With DFT-r2SCAN, we obtain for monoclinic praseodymium gallium telluride PrGaTe₂ (P2₁/m) (remark: 4f levels left out) a calculated Eg of 1.08 eV. With DFT-r2SCAN, we obtain for monoclinic cobalt palladium arsenide CoPdAs₄ (P2₁/c) a calculated Eg of 0.00 eV. In experiments on NaTaO3 (Pnma), the band gap is 3.96 eV (perovskite). Calculations on orthorhombic sodium tantalum oxide (Pnma) with DFT-HSE06 yield a calculated Eg of 4.21 eV. Calculations on cubic indium aluminum oxide In₃Al₅O₁₂ (Ia-3d) with HSE06+D3 yield a calculated Eg of 4.46 eV. Experiment gives AgAlTe2 (I-42d) a band gap of 2.27 eV (300 K, room-temperature measurement quoted from Tell et al.). Calculations on chalcopyrite silver aluminium telluride with an optimally tuned hybrid with spin-orbit coupling yield a calculated Eg of 2.34 eV. Calculations on orthorhombic VAl intermetallic (Cmmm) with DFT-r2SCAN yield a calculated Eg of 0.00 eV. With r²SCAN+rVV10, we obtain for orthorhombic YPoSe (Cmcm) a calculated Eg of 0.00 eV. With DFT-r2SCAN, we obtain for hexagonal calcium silver aluminum germanide Ca₃AgAl₃Ge₂ (P-62m) a calculated Eg of 0.00 eV. Calculations on trigonal calcium magnesium antimonide CaMg₅Sb₄ (P-3m1) with DFT-HSE06 yield a calculated Eg of 0.82 eV. Calculations on triclinic lithium bismuth oxide Li₄Bi₂O₅ (P-1) with DFT-HSE06 yield a calculated Eg of 3.55 eV. With DFT-HSE06, we obtain for triclinic CdKGeAs₂ (P-1) a calculated Eg of 1.33 eV. With r²SCAN+U, we obtain for orthorhombic Fe₂AlO₅B (Pbam) a calculated Eg of 2.19 eV. As measured, GeSe2 (P21/c) has a band gap of 2.74 eV (at an unstated temperature). Calculations on orthorhombic germanium(IV) selenide (Ibam) with HSE06+D3 yield a calculated Eg of 1.59 eV. Calculations on tetragonal CdMgGe₂P₄ (I-4) with DFT-HSE06 yield a calculated Eg of 2.14 eV. With DFT-r2SCAN, we obtain for orthorhombic CoPd₅ intermetallic (Cmmm) a calculated Eg of 0.00 eV. Calculations on triclinic lithium nickel tungsten oxide Li₂NiW₂O₈ (P-1) with r²SCAN+U yield a calculated Eg of 3.72 eV.